{"formula": "F6 Mg1 Zr1", "sg": "Cmcm, #63", "xc": "r²SCAN", "volume [Å³/atom]": 17.3}
{"formula": "N1 O2 Sr1 Ta1", "sg": "Pmc21, #26", "xc": "r2SCANh", "computed least direct gap [eV]": 2.39, "computed band gap with spin-orbit coupling [eV]": 2.26, "density [g/cm³]": 7.97, "energy above competing phases [meV/atom]": -38, "observed": "N1 O2 Sr1 Ta1 (I4/mcm): optical gap = 2.1 eV (powder, diffuse reflectance onset); N1 O2 Sr1 Ta1 (perovskite, I4/mcm): optical gap = 2.2 eV (diffuse reflectance)"}
{"formula": "Cl2 Co1", "sg": "Pnnm, #58", "xc": "r2SCAN+rVV10", "largest altermagnetic splitting [eV]": 0.46, "mean altermagnetic splitting [eV]": 0.054, "lead of the best altermagnetic order over the best other [meV per magnetic atom]": 5.3}
{"formula": "MgAl2S4", "sg": "R-3m", "xc": "r2SCAN+rVV10", "computed least direct gap [eV]": 2.74, "observed": "MgAl2S4 (Pnma): band gap = 4.33 eV (single crystal, 13 K, optical absorption)"}
{"formula": "F6 Mg1 Os1", "sg": "R-3, #148", "xc": "r²SCAN", "largest atomic moment [μB]": 1.03, "magnetisation [T]": 0.23, "lead of parallel spins over the best other order [meV per magnetic atom]": 0.0}
{"formula": "Ir2 Ni1 Si1", "sg": "Pnma, #62", "xc": "r²SCAN", "formation energy [eV/atom]": -0.41}
{"formula": "ordered PdSe0.5S1.5", "sg": "P21, #4", "xc": "r2SCAN+rVV10", "density [g/cm³]": 5.41, "energy above competing phases [meV/atom]": 13, "cohesive energy [eV/atom]": 3.80}
{"formula": "I1 Te1 Y1", "sg": "Pmmn, #59", "case": "gap: HSE06, wavelength: 589, thickness: 500", "xc": "an independent-particle absorption spectrum (r2SCAN, shifted to HSE06's gap)", "computed height of the onset of absorption above the band gap [eV]": 0.79, "spread of the onset of absorption between polarisations [eV]": 0.34, "absorption coefficient at 589 nm [per μm]": 0.00, "limiting solar efficiency of a film 500 nm thick [%]": 6.0}
{"formula": "ScNb3S6", "sg": "P6322", "xc": "r²SCAN", "bulk modulus [GPa]": 94}
{"formula": "Ir2FeGa", "sg": "P4/mmm", "xc": "r²SCAN", "magnetic moment [μB/atom]": 1.10}
{"formula": "GeH4", "sg": "P-43m", "xc": "r2SCAN+D4", "volume [Å³/atom]": 15.4}
{"formula": "Al1 Be1 Mn1 O4", "sg": "P212121, #19", "xc": "r2SCAN+U", "formation energy [eV/atom]": -2.81}
{"formula": "Ga5 Pd1", "sg": "I4/mcm, #140", "xc": "GGA-PBE", "volume [Å³/atom]": 17.9, "observed": "volume = 17.33 Å³/atom (diffraction)"}
{"formula": "LiV2F6", "sg": "P312", "xc": "r2SCAN+U", "density [g/cm³]": 3.75, "energy above competing phases [meV/atom]": 12}
{"formula": "As6 Ba3 Mn2 Ni4", "sg": "Fmmm, #69", "xc": "r²SCAN", "volume [Å³/atom]": 21.0}
{"formula": "Rh1 Zr3", "sg": "Cmcm, #63", "xc": "r²SCAN", "volume [Å³/atom]": 20.9}